Simulation summary

Calculations on Co₃O₂(BO₃) (space group P2/m, #10) with r²SCAN+U yield a largest atomic moment of 3.05 μB and a magnetisation of 1.10 T. Measurements on Co3O2(BO3) (Pbam) find an ordered moment of 3.8 μB (for Co, the largest of four cobalt sites, at a low temperature, by neutron diffraction).
With r2SCAN meta-GGA, we obtain for Fe₂BeAl (space group I4/mmm, #139) a largest atomic moment of 2.56 μB, a magnetisation of 0.00 T, a size of the spin polarisation at Fermi level of 0.0 % and a lead of parallel spins over the best other order of -46 meV per magnetic atom.
Calculations on BaEuTe4 (space group P4/nbm) with DFT (PBE) yield a largest atomic moment of 6.81 μB, a magnetisation of 0.00 T, a size of the spin polarisation at Fermi level of 0.0 % and a lead of parallel spins over the best other order of -1 meV per magnetic atom.
With r2SCAN meta-GGA, we obtain for Ti₂MnH₆ (space group Fm3̄m, #225) a largest atomic moment of 0.81 μB, a magnetisation of 0.53 T, a size of the spin polarisation at Fermi level of 71 % and a lead of parallel spins over the best other order of 48 meV per magnetic atom.
Calculations on VO (space group Cmcm) with r²SCAN+U yield a largest atomic moment of 2.11 μB, a magnetisation of 0.00 T and a lead of parallel spins over the best other order of -508 meV per magnetic atom.
With r²SCAN+rVV10, we obtain for K3FeO3 (space group C2/m) a largest atomic moment of 3.50 μB, a magnetisation of 0.00 T and a lead of parallel spins over the best other order of -100 meV per magnetic atom.
Calculations on CsCuCl₃ (space group C2/c, #15) with r²SCAN+rVV10 yield a largest atomic moment of 0.58 μB, a magnetisation of 0.00 T and a lead of parallel spins over the best other order of -4 meV per magnetic atom. In the lab, CsCuCl3 (hexagonal, P6122) shows an ordered moment of 0.58 μB (for Cu, 4.2 K).
Calculations on AcCoO₃ (space group Imma, #74) with r²SCAN+U yield a largest atomic moment of 2.03 μB, a magnetisation of 0.39 T, a size of the spin polarisation at Fermi level of 100 % and a lead of parallel spins over the best other order of 62 meV per magnetic atom.
With r²SCAN+U+rVV10, we obtain for Fe₂OCl₄ (space group Cm, #8) a largest atomic moment of 3.63 μB, a magnetisation of 0.00 T and a lead of parallel spins over the best other order of -204 meV per magnetic atom.
With r2SCAN meta-GGA, we obtain for AgAs2O6 (space group C2/m) a largest atomic moment of 0.46 μB and a magnetisation of 0.00 T.
Calculations on Ni3Be (space group P4/mmm) with r2SCAN meta-GGA (remark: the magnetic order is undecided) yield a largest atomic moment of 0.85 μB, a magnetisation of 0.00 T, a size of the spin polarisation at Fermi level of 0.0 % and a lead of parallel spins over the best other order of -2 meV per magnetic atom.
Calculations on Co3(AsO4)2 (space group R-3m) with r²SCAN+rVV10 yield a largest atomic moment of 2.56 μB, a magnetisation of 0.00 T and a lead of parallel spins over the best other order of -12 meV per magnetic atom.